We ran r²SCAN on Pb3CdSn3Te7 (P1) and found that its theoretical largest energy gap near the Fermi level is 0.418 eV and its theoretical energy gap between occupied and unoccupied states is 0.418 eV. When rhombohedral Na₄RuH₆ (R-3c, no. 167) is calculated with HSE, the theoretical largest energy gap near the Fermi level is 3.411 eV and the theoretical energy gap between occupied and unoccupied states is 3.411 eV. When the point defect Yᵢ (q = 0) in monoclinic K₂YBiS₄ (P2/m, no. 10) (cell size N_atoms = 32) is calculated with HSE, the theoretical largest energy gap near the Fermi level is 1.198 eV, the theoretical energy gap between occupied and unoccupied states is 1.052 eV, the net spin magnetisation per cell is 1 μB and the largest local spin magnetic moment μ_spin is 0.309 μB. We ran DD-r²SCANH on the point defect Rh_Cu in 3R delafossite YCuO₂ (on 1 of 7 sublattice sites) and found that its theoretical largest energy gap near the Fermi level is 3.141 eV, its theoretical energy gap between occupied and unoccupied states is 3.141 eV, its net spin magnetisation per cell is 2 μB and its largest local spin magnetic moment μ_spin is 1.445 μB. In the lab, undoped YCuO2 (phase not stated) shows an optical gap of 3.5 eV. We ran HSE on the point defect S_O (next to 4 La) in tetragonal La₂NbO₅ (I4/m, no. 87) (on 1 of 20 sublattice sites) and found that its theoretical largest energy gap near the Fermi level is 2.822 eV and its theoretical energy gap between occupied and unoccupied states is 2.822 eV. When the point defect V_Cu (q = 0) in monoclinic KMgCuS₂ (P2/c, no. 13) (cell size N_atoms = 40) is calculated with RS-DDH (remark: doubtful), the theoretical largest energy gap near the Fermi level is 2.391 eV. When chalcopyrite CdSiP₂ is calculated with PBEsol+U, the theoretical largest energy gap near the Fermi level is 1.246 eV and the theoretical energy gap between occupied and unoccupied states is 1.246 eV. Experiment gives it a band gap of 2.2 eV. We ran HSE on the point defect Sn_Se in tetragonal GeSe₂ (I-42d, no. 122) (on 1 of 32 sublattice sites) and found that its theoretical largest energy gap near the Fermi level is 1.878 eV and its theoretical energy gap between occupied and unoccupied states is 1.878 eV. As measured, undoped GeSe2 (amorphous, glass) has an optical gap of 2.24 eV (approximate). We ran HSE on the point defect As_S in triclinic HgTl₄S₂ (P-1, no. 2) (on 1 of 10 sublattice sites) and found that its theoretical largest energy gap near the Fermi level is 0.457 eV and its theoretical energy gap between occupied and unoccupied states is 0.000 eV. When the point defect Al_Sn (2-fold site) in monoclinic Sn₂InSbSe₅ (P2₁, no. 4) (on 1 of 8 sublattice sites) is calculated with HSE, the theoretical largest energy gap near the Fermi level is 1.190 eV and the theoretical energy gap between occupied and unoccupied states is 0.000 eV. When Sn substituting for As in Sr4As2Te (I41/amd) (1 in 8) is calculated with r²SCAN, the theoretical largest energy gap near the Fermi level is 0.609 eV and the theoretical energy gap between occupied and unoccupied states is 0.000 eV. We ran BEEF-vdW on Ga4Al3As4Sb3 (P1) and found that its theoretical largest energy gap near the Fermi level is 0.427 eV and its theoretical energy gap between occupied and unoccupied states is 0.427 eV. We ran r²SCAN+D3(BJ) on the point defect V_Al (q = 0) (site 1 of 7) in rhombohedral InAl₇P₂As₆ (R3m, no. 160) (cell size N_atoms = 48) and found that its theoretical largest energy gap near the Fermi level is 1.134 eV and its theoretical energy gap between occupied and unoccupied states is 0.000 eV. We ran HSE06+D3(BJ) on monoclinic Ag₂BC₁₁F₁₀ (Cm, no. 8) (pair arrangement: intermediate) and found that its theoretical largest energy gap near the Fermi level is 1.540 eV, its theoretical energy gap between occupied and unoccupied states is 1.209 eV, its net spin magnetisation per cell is 2 μB and its largest local spin magnetic moment μ_spin is 0.206 μB. We ran HSE on a neutral Te vacancy (site 2 of 4) in MgZn3S2Te2 (P3m1) (48-atom cell) and found that its theoretical largest energy gap near the Fermi level is 1.017 eV and its theoretical energy gap between occupied and unoccupied states is 1.017 eV. When the point defect Hᵢ (q = 0) in orthorhombic RbHS (Cmcm, no. 63) (cell size N_atoms = 24) is calculated with HSEsol, the theoretical largest energy gap near the Fermi level is 2.040 eV, the theoretical energy gap between occupied and unoccupied states is 1.592 eV, the net spin magnetisation per cell is 1 μB and the largest local spin magnetic moment μ_spin is 0.483 μB. We ran HISS on the point defect V_K (q = 0) in tetragonal K₂MgCl₂I₂ (I4/mmm, no. 139) (cell size N_atoms = 35) (remark: doubtful: the run may have ended in a false, metastable or unconverged electronic or spin state) and found that its theoretical largest energy gap near the Fermi level is 5.055 eV, its theoretical energy gap between occupied and unoccupied states is 0.000 eV and its largest local spin magnetic moment μ_spin is 0.150 μB. We ran DD-r²SCANH on a neutral S vacancy (site 3 of 5) in Ga8Se3S5 (P3m1) (48-atom cell) and found that its theoretical largest energy gap near the Fermi level is 1.644 eV and its theoretical energy gap between occupied and unoccupied states is 1.644 eV. We ran PBE0 on trigonal SnGe₄Si₇ (P3m1, no. 156) (remark: doubtful) and found that its theoretical largest energy gap near the Fermi level is 1.047 eV and its theoretical energy gap between occupied and unoccupied states is 1.047 eV. We ran HSE on the point defect Sc_La in rhombohedral perovskite LaAlO₃ (on 1 of 8 sublattice sites) and found that its theoretical largest energy gap near the Fermi level is 5.609 eV and its theoretical energy gap between occupied and unoccupied states is 5.609 eV. Experiment gives undoped LaAlO3 (R-3c) a band gap of 5.6 eV (single crystal, optical measurement). When Be2Zn4SeTe5 (Cm) is calculated with HSE, the theoretical largest energy gap near the Fermi level is 2.279 eV and the theoretical energy gap between occupied and unoccupied states is 2.279 eV. We ran HSE on the point defect V_Ga (q = 0) (site 3 of 4) in monoclinic Ga₄Al₂N₅P (Cm, no. 8) (cell size N_atoms = 36) (remark: doubtful) and found that its theoretical largest energy gap near the Fermi level is 0.553 eV and its net spin magnetisation per cell is 1 μB. We ran TASK on the point defect V_Sn (q = 0) in rhombohedral SnZrCl₆ (R-3, no. 148) (cell size N_atoms = 32) and found that its theoretical largest energy gap near the Fermi level is 1.350 eV and its theoretical energy gap between occupied and unoccupied states is 1.175 eV. We ran r²SCAN-L on a neutral Pb vacancy (site 2 of 5) in Pb5Sn3SeTe7 (Cm) (48-atom cell) and found that its theoretical largest energy gap near the Fermi level is 0.692 eV and its theoretical energy gap between occupied and unoccupied states is 0.000 eV. When the point defect Bi_Sn in orthorhombic SnGa₄O₇ (Pmn2₁, no. 31) (on 1 of 4 sublattice sites) is calculated with HSE, the theoretical largest energy gap near the Fermi level is 3.050 eV and the theoretical energy gap between occupied and unoccupied states is 0.000 eV. We ran WC on monoclinic SnGe₂Si₉ (Cm, no. 8) and found that its theoretical largest energy gap near the Fermi level is 0.260 eV and its theoretical energy gap between occupied and unoccupied states is 0.260 eV. We ran LDA on MgFePO5 (P1) (remark: doubtful) and found that its theoretical largest energy gap near the Fermi level is 0.403 eV. When the point defect W_Ga in GaAs (on 1 of 16 sublattice sites) is calculated with GGA-PBEsol (remark: doubtful), the theoretical largest energy gap near the Fermi level is 0.443 eV. When undoped GaAs (zincblende, F-43m) is measured, the band gap is 1.4 eV. When the point defect N_O (4-fold site) in monoclinic NaMnGe₂O₆ (C2/c, no. 15) (N doping level: 8.33%) is calculated with r²SCAN, the theoretical largest energy gap near the Fermi level is 0.561 eV and the theoretical energy gap between occupied and unoccupied states is 0.561 eV. When Rb3NbSeTe3 (R3m) is calculated with DD-r²SCANH, the theoretical largest energy gap near the Fermi level is 2.520 eV and the theoretical energy gap between occupied and unoccupied states is 2.520 eV. When monoclinic GaAl₆NP₆ (Cm, no. 8) is calculated with HSE, the theoretical largest energy gap near the Fermi level is 1.640 eV and the theoretical energy gap between occupied and unoccupied states is 1.640 eV. When SrHfO3 (Pnma) is calculated with HSEsol, the theoretical largest energy gap near the Fermi level is 5.813 eV and the theoretical energy gap between occupied and unoccupied states is 5.813 eV. Experiment gives SrHfO3 (Pnma) a band gap of 6.1 eV (film, spectroscopic ellipsometry).